Computed values

intermetallic PtNi₆Al (#123)
functional: EAM (force field)
remark: without LO-TO splitting
highest-frequency Γ mode without LO–TO splitting: 334 cm^-1

yttrium indium gallium nitride YInGa₄N₆ (#8), +2.4% isotropic strain within the (010) plane
functional: GFN1-xTB (tight binding)
elastic strain energy: 6.967 meV per atom
average in-plane normal stress (+ tensile, − compressive): 3.626 GPa

SnSeS, 2D sheet, in-plane εxx = εyy = +1.5%
functional: RPBE
CBM depth below vacuum: 5.31 eV

Sn₃SiO₈ (#148)
functional: DFT-PBEsol
average electron effective mass: 0.17 m₀

spinel CuCr₂Se₄
functional: DFT-PBE
DOS within ~0.4 eV of EF: 0.341 states/eV per atom
spin polarization near EF: 66.54 %
highest spin magnetic moment among all atomic sites: 2.736 μB
expt.: ordered moment = 2.64 μB (single crystal, for Cr, polarized neutron diffraction)

cadmium lead telluride Cd₃PbTe₄ (#38)
functional: DFT-HSE06
theoretical band gap Eg: 0.61 eV

silver aluminum selenide AgAl₅Se₈ (#216), -4.5% (001) biaxial strain, out-of-plane dimension fixed
functional: MACE-MPA-0+D3(BJ) (machine-learned potential)
elastic strain energy: 49.13 meV per atom
average in-plane normal stress (+ tensile, − compressive): -9.044 GPa

titanium monosilicide (#65), +3% (001) biaxial strain, out-of-plane dimension fixed
functional: DFT-r2SCAN
lowest optical-branch frequency at the BZ center (negative for an imaginary mode): 120.6 cm^-1

SiSe2 (P-3m1)
functional: PET-OMat-S (machine-learned potential)
remark: doubtful: it includes the strain energy of another functional's geometry
E_form: -0.29 eV per atom
expt.: SiSe2 (phase not stated): formation enthalpy = -177.6 kJ/mol (single crystal, 298.15 K, fluorine combustion calorimetry)

hafnium molybdenum niobium nitride Hf₂MoNb₂N₅ (#107)
functional: DFT-PBE
DOS within ~0.2 eV of EF: 0.409 states/eV per atom

magnesium zinc oxide MgZnO₂ (#156), uniaxial strain ∥ [112̄0]: -0.8%
functional: DFT-PBE
atomic volume: 12.2 Å³/atom

lead manganese sulfide Pb₂MnS₃ (#12)
functional: DFT-PBEsol
lattice parameter a: 6.834 Å
lattice parameter b: 3.925 Å
lattice parameter c: 9.930 Å
crystal density: 7.051 g/cm³
nearest-neighbor distance averaged over all atoms: 2.750 Å
cell angle beta (conventional cell): 90.09 deg

selenium (#152)
functional: PBE+D3(BJ)
lattice parameter a: 4.066 Å
lattice parameter c: 5.130 Å
crystal density: 5.357 g/cm³
nearest-neighbor distance averaged over all atoms: 2.441 Å
minimum distance from Se to its nearest neighbors: 2.441 Å
longest Se bond length in the first coordination shell: 2.441 Å
expt.: a = 4.364, c = 4.959 Å (grey, hexagonal (A8), 293 K), density = 4.79 g/cm³ (α, blue, hexagonal, 293 K)

potassium sodium titanium oxide KNaTiO₃ (#15), uniaxial strain ∥ [010]: +3%
functional: DFT-PBEsol
remark: doubtful
average electron effective mass: 3.66 m₀

CoCu (P-6m2)
functional: EAM (force field)
modulus of rigidity (Hill average): 61.00 GPa
aggregate Young's modulus Y (VRH): 159.9 GPa
elastic constant C11: 236.4 GPa
elastic constant C12: 120.6 GPa
elastic constant C13: 71.90 GPa
elastic constant C33: 267.8 GPa

Sn₄SSeTe₂ (#25)
functional: PET-MAD-S 1.6 (machine-learned potential)
lowest optical-branch frequency at the BZ center (negative for an imaginary mode): -114.0 cm^-1

GeSi₃ (#8), uniaxial strain ∥ [100]: +1%
functional: Tersoff (force field)
atomic volume: 20.8 Å³/atom

Ga3Se2S, sheet, +3% biaxial strain in its plane
functional: PBE+D4
VBM depth below vacuum: 5.82 eV

cubic tantalum monocarbide
functional: DFT (LDA)
atomic volume: 10.7 Å³/atom
expt.: volume = 11.04 Å³/atom (diffraction)

wurtzite indium(III) arsenide, -1.2% isotropic strain within the (112̄0) plane
functional: GFN1-xTB (tight binding)
atomic volume: 27.8 Å³/atom
expt.: unstrained InAs (F-43m): volume = 27.79 Å³/atom (diffraction)

berlinite (AlPO4) (P3121), -2.4% biaxial strain in the (11-20) plane
functional: DFT-PBE
elastic strain energy: 4.222 meV per atom
average in-plane normal stress (+ tensile, − compressive): -1.986 GPa

tantalum chromium titanium carbide Ta₂Cr₂TiC₅ (#139)
functional: DFT-r2SCAN
atomic volume: 10.4 Å³/atom

intermetallic TaMo (#65)
functional: DFT-PBE
DOS within ~0.2 eV of EF: 0.712 states/eV per atom
average Fermi velocity: 6.627 10⁵ m/s

MnFe₂BGe (#140)
functional: DFT-PBE
highest spin magnetic moment among all atomic sites: 2.660 μB

zinc tin oxide ZnSn₃O₄ (#99), P = 6 GPa
functional: optB88-vdW
atomic volume: 16.0 Å³/atom

titanium tantalum aluminum carbide TiTaAlC (#164)
functional: DFT-PBEsol
atomic volume: 13.9 Å³/atom

CdCoSeTe (#8)
functional: DFT-PBE
theoretical band gap Eg: 0.00 eV

Sc3Zr2N3O4 (Immm)
functional: DFT-PBEsol
atomic volume: 13.0 Å³/atom

intermetallic Ag₃Sn (#225)
functional: DFT (LDA)
atomic volume: 17.7 Å³/atom
expt.: Ag3Sn (Pmmn): volume = 18.49 Å³/atom (diffraction)

zirconium tantalum silicide ZrTaSi₂ (#11)
functional: PET-OMAD-S (machine-learned potential)
atomic volume: 16.0 Å³/atom

InGaPSb (#160), using the InGaAsSb cell parameters
functional: DFT-PBE
lowest optical-branch frequency at the BZ center (negative for an imaginary mode): 50.33 cm^-1

Co3Cu (P4/mmm)
functional: PET-OMat-S (machine-learned potential)
E_form: 0.09 eV per atom